trigonal ordered Mg0.5Cd0.5S0.25Se0.75 [P3m1, trigonal]
functional: PBEsol
volume: 26 Å³/atom

Ba3SrAg4Se6 [Cm], -1% biaxial strain in the (100) plane
functional: HSE06
volume: 28 Å³/atom

CsAuF6 [R-3], -3% biaxial strain in the (10-10) plane
functional: SevenNet-l3i5 (machine-learned potential)
volume: 19 Å³/atom

tetragonal Cs2CaH4 [I4/mmm, tetragonal]
functional: r2SCAN
volume: 23 Å³/atom

trigonal ordered Mg0.25Zn0.75Se0.75Te0.25 [P3m1, trigonal], -0.5% biaxial strain in the (11-20) plane
functional: PBEsol
volume: 25 Å³/atom

CuAl6Si2 [P-62m]
functional: MACE-MPA-0 (machine-learned potential)
volume: 16 Å³/atom

cubic Zn6Ag2B [Fm-3m, cubic]
functional: r2SCAN
volume: 15 Å³/atom

orthorhombic GeCl2 [P212121, orthorhombic]
functional: rVV10
volume: 27 Å³/atom

ScAgSSe [Cm], -2% biaxial strain in the (010) plane
functional: optPBE-vdW
volume: 21 Å³/atom

monoclinic Sr2ZnPbS4 [P2/m, monoclinic]
functional: r2SCAN
volume: 25 Å³/atom

rhombohedral KOsF6 [R-3, rhombohedral]
functional: SevenNet-0 (machine-learned potential)
volume: 16 Å³/atom
experiment: volume 15.14 Å³/atom (diffraction)

tetragonal Ge5Sn [I-4m2, tetragonal]
functional: r²SCAN+D3(BJ)
volume: 24 Å³/atom

Pt3Hg2 [P-3m1]
functional: PBEsol
volume: 17 Å³/atom

monoclinic SbSBr [C2/m, monoclinic], at 8 GPa
functional: r²SCAN+D3(BJ)
volume: 22 Å³/atom
experiment: SbSBr (Pnma) at ambient pressure: volume 26.01 Å³/atom (diffraction)

monoclinic Ta4NbW [C2/m, monoclinic], -0.8% biaxial strain in the (010) plane
functional: r2SCAN
volume: 17 Å³/atom

tetragonal WZr4TiN6 [P4mm, tetragonal]
functional: r²SCAN+D3(BJ)-ATM
volume: 11 Å³/atom

MgMn4Sn [F-43m]
functional: HSE06
volume: 13 Å³/atom

tetragonal Ir2Al3 [I4/mmm, tetragonal]
functional: r2SCAN
volume: 14 Å³/atom

tetragonal Cs5AuCl4 [I4/mmm, tetragonal]
functional: PET-OMat-S (machine-learned potential)
volume: 46 Å³/atom

orthorhombic ordered Cd0.25Hg0.75Se0.25Te0.75 [Amm2, orthorhombic]
functional: LDA
volume: 32 Å³/atom

tetragonal Pt5AlGe [P4/mmm, tetragonal]
functional: r²SCAN+SOC
volume: 16 Å³/atom

YCuGa5 [P4/mmm]
functional: LDA
volume: 17 Å³/atom

Cs2PbF6 [P-3m1]
functional: r²SCAN+rVV10
volume: 19 Å³/atom

rhombohedral WS2, +1.2% uniaxial strain along [1-100]
functional: r²SCAN+D3(BJ)
volume: 18 Å³/atom
experiment: unstrained WS2 (R3m): volume 17.74 Å³/atom (diffraction)

Ba4SeTe3 [Pmmm]
functional: r2SCAN
volume: 42 Å³/atom

rhombohedral ordered Mg0.4Zn0.6S0.6Te0.4 [R3m, rhombohedral]
functional: HSE06
volume: 25 Å³/atom

orthorhombic AgAl5 [Pmmm, orthorhombic]
functional: SCAN
volume: 16 Å³/atom

tetragonal Sr2RuN2 [I4/mmm, tetragonal]
functional: PBEsol
volume: 19 Å³/atom

α-FeSi2
functional: HSE06
volume: 12 Å³/atom
experiment: volume 12.88 Å³/atom (diffraction)

orthorhombic TaIrAu [Imm2, orthorhombic]
functional: PBEsol
volume: 16 Å³/atom

tetragonal ordered Mg0.25Cd0.25Zn0.5S [P-42m, tetragonal]
functional: PBEsol
volume: 21 Å³/atom

trigonal Ca2CdO3 [P-3m1, trigonal]
functional: LDA
volume: 13 Å³/atom